Computed values

With DFT (LDA), we obtain for GaTe (F-43m) a near-Fermi-level density of states (DOS, window half-width ≈ 0.2 eV) of 0.908 states/eV per atom, a mean carrier speed at the Fermi energy of 4.320 10⁵ m/s and a total-energy difference E − E_P-6m2 of 342.1 meV/atom.

Calculations on Mn6IrPd (P-6m2) (-0.8% [0001] uniaxial strain) with DFT-PBE yield a near-Fermi-level density of states (DOS, window half-width ≈ 0.2 eV) of 0.757 states/eV per atom, a ΔE vs. the undeformed cell of 1.035 meV/atom and a σ_uniaxial (tensile > 0) of -3.679 GPa.

With DFT-PBE, we obtain for RuNiGeSi (P4mm) (in the RuPtGeSi lattice) a near-Fermi-level density of states (DOS, window half-width ≈ 0.2 eV) of 0.405 states/eV per atom and a mean carrier speed at the Fermi energy of 3.343 10⁵ m/s.

With AM05, we obtain for Cu3GaN (Pm-3m) a lowest ω_opt(Γ) (< 0 if imaginary) of -33.88 cm^-1.

With MACE-MPA-0 (machine-learned potential), we obtain for MgSc2Al (Fm-3m) (remark: without LO-TO splitting) a highest Γ-point phonon frequency of 262 cm^-1.

Calculations on CdIn2Te4 (C2) with DFT (r2SCAN) yield a V/N of 36 Å³ per atom. In experiments on CdIn2Te4 (I-4), the volume is 34.10 Å³/atom (diffraction).

With vdW-DF, we obtain for Li2BeSiO4 (C2221) (-0.5% biaxial strain in the (001) plane) a calculated bandgap of 6.1 eV.

With DFT-PBE, we obtain for HfWN2 (P-6) (ε_biax = -1.5% in the (0001) plane) an ε⊥ (normal to the (0001) plane) of 0.772 %.